Computed values

Within GW (G₀W₀@PBE), Hf2ZrTiO8 (I-42m, No. 121) is found to have a computed smallest direct gap of 5.388 eV.

rhombohedral perovskite KNbO3 was studied in GW (G₀W₀@LDA), where its computed smallest direct gap equals 4.991 eV.

Li4PCl (R-3m, No. 166) (biaxial ε∥ = +1%, (0001) plane) was studied in GGA-PBEsol, where its computed smallest direct gap equals 0.636 eV.

trigonal K2GeF6 (uniaxially strained by -1% along [0001]) was studied in GGA-PBE, where its computed smallest direct gap equals 6.149 eV.

K2Li8TaNbO10 (P1, No. 1) (biaxial ε∥ = +1.6%, (010) plane) was studied in HSE06, where its computed smallest direct gap equals 5.713 eV.

Within r2SCANh, ordered Sn0.5Si0.5O2 (Cmmm, No. 65) is found to have a computed smallest direct gap of 3.817 eV.

Within HSE06@PBE, MgS (P3m1, No. 156) is found to have a computed smallest direct gap of 4.355 eV.

Na2InCl3 (P-3m1) was studied in GGA-PBEsol, where its computed smallest direct gap equals 2.825 eV.

cubic PbHfO3 (Pm-3m, No. 221) was studied in HSEsol, where its computed smallest direct gap equals 3.419 eV. Measurements on PbHfO3 (perovskite, Pbam) find a band gap of 3.4 eV (optical measurement).

GaAl3P2Sb2 (P-4m2, No. 115) (biaxial ε∥ = +2%, (001) plane) was studied in PBE0, where its computed smallest direct gap equals 2.123 eV.

MgZnGe2O6 (R3, No. 146) was studied in GGA-PBEsol, where its computed smallest direct gap equals 3.088 eV.

Mo2SSe2Te (P3m1, No. 156) (biaxial ε∥ = -1.6%, (0001) plane) was studied in GGA-PBEsol, where its computed smallest direct gap equals 1.045 eV.

InScAsCl (R3m) was studied in LDA, where its computed smallest direct gap equals 1.471 eV.

Within HSE06@PBE, a sheet of La2GeBr2 is found to have a computed smallest direct gap of 0.896 eV.

cubic TiO2 (Fm-3m, No. 225) was studied in GGA-PBEsol, where its computed smallest direct gap equals 1.819 eV. Measurements on TiO2 (anatase, I41/amd) find a smallest direct gap of 3.5 eV.

Within HSE03, Sn2Si3GeN8 (Pm, No. 6) is found to have a computed smallest direct gap of 3.177 eV.

Ga5AlP3As3 (Pmm2, No. 25) was studied in HSE06@PBE, where its computed smallest direct gap equals 2.084 eV.

Within HSE06@PBE, rutile SnO2 (P42/mnm) (+2% biaxial strain in the (001) plane, other dimensions held) is found to have a computed smallest direct gap of 1.986 eV. Experiment gives SnO2 (P42/mnm) a band gap of 3.7 eV (n-type).

Within GGA-PBE, a free-standing 2D crystal of InGaSeTe is found to have a computed smallest direct gap of 1.574 eV.

Within revTPSS, Y3GeN3O2 (Fmm2) is found to have a computed smallest direct gap of 2.475 eV.

Within LDA, hexagonal GeSb2Te4 (R-3m, No. 166) (fixed SnSb2Te4 cell) is found to have a computed smallest direct gap of 0.260 eV.

Within LDA, ordered GaTe0.25Se0.75 (P3m1, No. 156) (ε_biax = -3% in the (0001) plane, all other strains zero) is found to have a computed smallest direct gap of 0.483 eV.

Cs2LaYZn2Te6 (C2/m, No. 12) was studied in HSE06, where its computed smallest direct gap equals 2.288 eV.

A free-standing 2D crystal of ZrSe2 (+6% in-plane uniaxial strain perpendicular to the shortest lattice vector, other dimensions fixed) was studied in WC, where its computed smallest direct gap equals 0.769 eV.